With DFT (PBEsol), we obtain for Sn4Ge3C (space group P-43m) an electronic DOS in a window of about ±0.4 eV centered on the Fermi energy of 0.163 states/eV per atom and an alloy formation enthalpy from the F-43m parent compounds SnC and SnGe of 146.6 meV/atom.
Calculations on a (100) slab of La4N2S3 (space group Pnnm) (slab thickness = 13.6 Å) with HSE03 yield a computed band gap of 0.89 eV.
With DFT (PBEsol), we obtain for FeTaO4 (iron orthotantalate) (space group C2/m) a net magnetic moment μ of 0.82 μB per atom.
With DFT (PBEsol), we obtain for B2 RhSc a computed band gap of 0.00 eV. In the lab, it shows a band gap of 0 eV (CsCl type, a metal, no gap).
With SevenNet-0 (machine-learned potential), we obtain for a (100) slab of TiGeSb (space group P4/nmm) (slab thickness = 7.4 Å) a surface energy σ of 0.98 J/m^2.
With PW91, we obtain for a sheet of Hf2SnS6 (space group C2/m) (2 layers) an average electron effective mass of 0.44 m_0.
With r2SCAN+SOC, we obtain for a neutral Br-on-S antisite (6-fold site) in Mo2SBr2 (space group Cmcm) (30-atom cell, from the pure elements) (remark: doubtful: it includes the strain energy of another functional's geometry) an E_form of 3.15 eV.
With PET-OMAD-S+D3(BJ) (machine-learned potential), we obtain for the (11-20) surface of MgZnTe2 (space group P3m1) (8.9 Å film) a surface energy σ of 0.50 J/m^2.
With GLLB-SC, we obtain for SnZr3C4 (space group P-43m) an average electron effective mass of 0.30 m_0.
Calculations on the (001) surface of LiAg (space group I41/amd) (9.1 Å film) with PBEsol+D3 yield a work function Φ of 3.38 eV.
With r2SCAN+SOC, we obtain for NbTi5 (space group P6/mmm) an electronic DOS in a window of about ±0.4 eV centered on the Fermi energy of 1.149 states/eV per atom.
Calculations on a (11-20) slab of AlAgAu (space group R3m) (slab thickness = 4.4 Å) with r2SCAN+rVV10 yield an electronic DOS in a window of about ±0.2 eV centered on the Fermi energy of 0.488 states/eV per atom.
With DFT (PBEsol), we obtain for ScZr2CN2 (space group P3m1) an electronic DOS in a window of about ±0.4 eV centered on the Fermi energy of 0.198 states/eV per atom.
Calculations on NbS2Cl2 (space group C2/m) with HSE06@PBE yield a computed largest spacing between adjacent energy levels near the Fermi level of 2.170 eV and a computed E_LUMO − E_HOMO of 2.170 eV. In the lab, it shows a band gap of 1.89 eV (single crystal, 298 K, indirect, optical absorption).
Calculations on Zn3MgKAsO3 (space group Amm2) with SevenNet-0 (machine-learned potential) yield a mean atomic volume of 18.0 Å³/atom.
With BLYP, we obtain for CrF3 (chromium trifluoride) (space group R-3c) a maximum atom-resolved spin moment of 2.734 μ_B. Measurements on it find an ordered moment of 3 μB (rhombohedral VF3 type, for Cr, neutron diffraction).
With rev-vdW-DF2, we obtain for TiMoS2Te2 (space group P3m1) an electronic DOS in a window of about ±0.4 eV centered on the Fermi energy of 0.441 states/eV per atom.
With DFT (PBEsol), we obtain for a (11-20) slab of BiP (bismuth monophosphide) (space group R3m) (slab thickness = 10.2 Å) an E_vac − E_VBM of 4.53 eV.
With DFT (PBE), we obtain for the (010) surface of monoclinic ZrO2 (space group P21/c) (5.2 Å film) a computed band gap of 2.14 eV. Measurements on bulk ZrO2 (P21/c) find a band gap of 5.5 eV.
Calculations on a (10-10) slab of AlGa (space group R-3m) (slab thickness = 10.0 Å) with DFT (PBE) (remark: doubtful: it includes the strain energy of another functional's geometry) yield a surface energy σ of 0.53 J/m^2.
Calculations on a (110) slab of PtZrSi (space group F-43m) (slab thickness = 8.6 Å) with DFT (PBE) (remark: doubtful: it includes the strain energy of another functional's geometry) yield a surface energy σ of 1.96 J/m^2.
Calculations on an I dopant on a Te site (ITe) in NaCl-type strontium monotelluride (substituted fraction x = 1/16) with PET-OMat-S (machine-learned potential) yield a substitution energy of 0.46 eV.
Calculations on SnMg2GeN4 (space group Pc) with DFT (PBEsol) yield a one-third of the trace of the high-frequency dielectric tensor of 5.590 and a long-wavelength refractive index n_∞ averaged over polarisation directions of 2.364.
Calculations on a (010) slab of GaInPAs (space group Cm) (slab thickness = 6.2 Å) with DFT (PBE) yield a ⟨d_NN⟩ of 2.453 Å, a film thickness (nucleus to nucleus) of 4.746 Å and a minimum interatomic distance of 2.341 Å.
With DFT (PBEsol), we obtain for the (11-20) surface of Sr2CaF6 (space group P-3m1) (3.9 Å film) (remark: doubtful: it includes the strain energy of another functional's geometry) a surface energy σ of 0.51 J/m^2.
With RPBE, we obtain for a (001) slab of rutile vanadium(IV) oxide (space group P42/mnm) (slab thickness = 5.7 Å) a net magnetic moment μ of 0.33 μB per atom.
Calculations on a two-dimensional crystal of AlBiS3 (space group P3m1) (thickness 1 layer) with r2SCAN+D4 (remark: doubtful: it includes the strain energy of another functional's geometry) yield a formation energy from the elements of -0.75 eV/atom.
With PET-MAD-S 1.6+D3(BJ) (machine-learned potential), we obtain for neutral H in an interstitial position (H_i) in Al2Ga3InN6 (space group P3m1) (relative to the pure elements, supercell of 36 atoms) an E_form of 0.63 eV.
Calculations on a (110) slab of MoTiSi4 (space group F222) (slab thickness = 6.1 Å) with PW91 yield an electronic DOS in a window of about ±0.2 eV centered on the Fermi energy of 0.607 states/eV per atom.
With DFT (PBEsol), we obtain for the (11-20) surface of HgZnSeTe (space group P3m1) (8.6 Å film) a surface energy σ of 0.22 J/m^2.
Calculations on Pd6Ba3P3Sb2As (space group Cm) with DFT (PBEsol) yield a mean interatomic distance between arsenic and its 5 nearest neighbouring atoms of 2.578 Å and a mean interatomic distance between antimony and its 5 nearest neighbouring atoms of 2.711 Å.
Calculations on Ba2CaPbGe4O12 (space group I4/mmm) with DFT (PBEsol) yield a formation energy from the elements of -2.05 eV/atom.